Simulation summary

Crystal & Space group & Functional & Remark & Static permittivity & measured \\
\hline
monoclinic Ba3V4O13 (barium vanadium oxide) & C2/c, #15 & PBE & it relaxed far from the starting structure & 11.2 & static permittivity = 9.6 (polycrystal, microwave dielectric measurement) \\